formula, space group, case, theory, remark, result, measured
Mo₁₆N₁₀TaW₃, No. 44, -, r2SCAN meta-GGA, -, compression modulus 303 GPa, -
AlCsO₄Te, No. 62, -, r2SCAN meta-GGA, -, compression modulus 28 GPa, -
ordered In₀.₂₅Al₀.₇₅P, No. 215, -, r2SCANh, -, calculated Eg (direct) 2.52 eV; theoretical density 3.07 g/cm³; energy relative to competing phases 12 meV per atom, -
CdCu₂O₄, No. 88, (110) slab, r2SCAN+U+rVV10, may be polar, γ_surf 1.72 J m⁻², -
Li2V4O11, P-1, (110) surface, r2SCAN+U+rVV10, -, γ_surf 0.31 J m⁻², -
Cs₂Te₃Ti, No. 63, (001) slab, r2SCAN+rVV10, -, γ_surf 0.26 J m⁻², -
CuInTe2, I-42d, -, r2SCAN+rVV10, -, theoretical density 6.03 g/cm³; energy relative to competing phases -29 meV per atom; E_coh per atom 3.26 eV atom⁻¹, "density = 6.1 g/cm³ (chalcopyrite), cohesive energy = 2.78 eV per atom (mass spectrometry)"
BBiO₃, No. 198, -, r2SCAN meta-GGA, -, theoretical density 6.59 g/cm³; E_coh per atom 5.29 eV atom⁻¹, -
ThHf2S6, P-31m, -, r2SCAN+rVV10, -, calculated band gap 1.95 eV, -
Ca₁₅O₄₈OsSn₁₆, No. 146, -, B3LYP, -, ΔEf -2.28 eV atom⁻¹, -
B₆ErHfHo, No. 183, -, r2SCAN+rVV10, -, theoretical density 9.64 g/cm³; electronic DOS g(EF) 0.245 per eV per atom, -
Li2Ga, P6/mmm, -, r2SCAN meta-GGA, -, theoretical density 3.09 g/cm³; E_coh per atom 2.29 eV atom⁻¹; electronic DOS g(EF) 0.249 per eV per atom, -
Ti8Ta24CuHg7, P4mm, (001) surface, r2SCAN meta-GGA, -, γ_surf 1.04 J m⁻², -
AlReZn₅, No. 71, (011) slab, r2SCAN meta-GGA, -, workfunction 3.97 eV, -
Ca₇GaLiMg₁₅O₂₄, No. 156, -, PBE0, -, calculated band gap 6.00 eV, -
Cd₄PoSe₃, No. 121, -, r2SCAN meta-GGA, -, magnetic moment per atom 0.00 μ_B/atom, -
BaCu2O2, I41/amd, -, r2SCAN meta-GGA, -, shear modulus 23 GPa; Young's modulus (Y) 62 GPa, -
AgCuReCl6, P21, -, optB86b-vdW, -, mean atomic volume 22.5 Å^3/atom, -
Mn₆Si₅, No. 72, (100) slab, r2SCAN meta-GGA, -, adsorption energy of intact NH₃ (r²SCAN) -1.24 eV, -
F₂Pb₂Te, No. 139, -, r2SCAN+rVV10, -, theoretical density 8.66 g/cm³; energy relative to competing phases 66 meV per atom; E_coh per atom 3.78 eV atom⁻¹, -
LuO₉Ta₃, No. 26, -, r2SCAN meta-GGA, -, compression modulus 128 GPa, -
V2WO6, P42/mnm, "(110) surface, on: anion", r2SCAN+U, -, H adsorption energy at an anion site -0.85 eV, -
GdIn₇Se₂₀, No. 1, -, r2SCAN+rVV10, -, compression modulus 18 GPa, -
MgO₆Sn₂Sr, No. 137, -, "a hybrid's calculation of manganese's light (HSE06 ΔSCF on r2SCAN+U's structure, scaled to measurement)", -, emission energy Eem of Mn²⁺ 2.38 eV, -
MgP₂Si₇, No. 119, -, r2SCAN meta-GGA, -, compression modulus 89 GPa, -
LiSn2O3(OH)3, Pmn21, -, r2SCAN+rVV10, -, magnetic moment per atom 0.00 μ_B/atom, -
C₈Ce₃N₄Zr₉, No. 25, -, r2SCAN meta-GGA, the magnetic order is undecided, largest site-resolved magnetic moment 0.35 μB; magnetization 0.00 T; magnitude of the spin polarisation of the Fermi-level density of states 0.00 %; energy gain of the FM state over the most stable alternative spin configuration 0.0 meV per magnetic atom, -
Ag, Immm, -, r2SCAN+rVV10, -, magnetic moment per atom 0.00 μ_B/atom, -
Ge₂O₄Sn, No. 55, -, r2SCAN meta-GGA, -, calculated band gap 2.03 eV, -
La₂Ni₂S, No. 166, (011̄5) slab, RPBE, relaxed again to a volume 8% larger than its try's, RPBE ΔE_ads(*N) -0.94 eV, -
BiNbO₄, No. 2, -, r2SCAN meta-GGA, -, magnetic moment per atom 0.00 μ_B/atom, -
GaGeN₃Zn, No. 9, -, HSE06 hybrid DFT, -, calculated Eg (direct) 3.22 eV; calculated fundamental gap including spin–orbit effects 3.22 eV; theoretical density 6.07 g/cm³; energy relative to competing phases 11 meV per atom, "GaGeN3Zn (alloy, P63mc): band gap = 3.03 eV (diffuse reflectance)"